DFT results

Task: estimate the r2SCAN result for K2SnSb [Pbcm].
Answer: ΔHf -0.51 eV per atom

Q: What does r2SCAN give for PaVO5 [C2/c]?
A: The theoretical density is 5.04 g/cm³, the energy relative to competing phases is -20 meV per atom and the cohesive energy of the solid is 6.76 eV per atom.

Q: What does r²SCAN+U give for Na3TlFe2O6 [C2/m, no. 12]?
A: The maximum local moment m_max is 4.04 Bohr magnetons, the saturation magnetization is 0.00 T and the min(E_non-FM) − EFM is -1 meV per magnetic atom.

Task: estimate the r²SCAN+rVV10 result for Li4CdIn3 [P-4m2].
Answer: bulk modulus B 42 GPa

Q: What does r2SCAN give for the (201) face of CaIr2GaSi [P4/nmm, no. 129]?
A: The surface energy per unit area is 1.60 J/m2.

Q: What does strained cells' stresses (r²SCAN+rVV10) give for Bi2Sb2Te3Se3 [R3m]?
A: The longitudinal modulus used as AMSET input is 59 GPa.

Task: estimate the r²SCAN+rVV10 result for BaZr(BO3)2 [R-3c].
Answer: average volume per atom 13.0 A^3/atom
In experiments on BaZr(BO3)2 (R3c), the volume is 13.07 Å³/atom (diffraction).

Q: What does AMSET (r²SCAN's bands fitted to HSE06's, without spin-orbit coupling) give for AgCd2AlTe4 [I-42m] (temperature: 300, bands: hse06, carriers: electrons, doping: 19)?
A: The AMSET-predicted Seebeck coefficient α at room temperature for 10¹⁹ cm⁻³ electron doping is -92 μV/K, the maximum n-type power factor at room temperature (AMSET) is 6.9 μW/(cm K²), the peak n-type thermoelectric power factor S²σ at room temperature along the most favorable axis, from AMSET is 6.9 μW/(cm K²), the best-to-worst-axis S²σ ratio at room temperature from AMSET, at the electron concentration that maximizes the best-axis S²σ is 1.0 and the maximum n-type thermoelectric figure of merit at room temperature for an assumed κL is 0.17.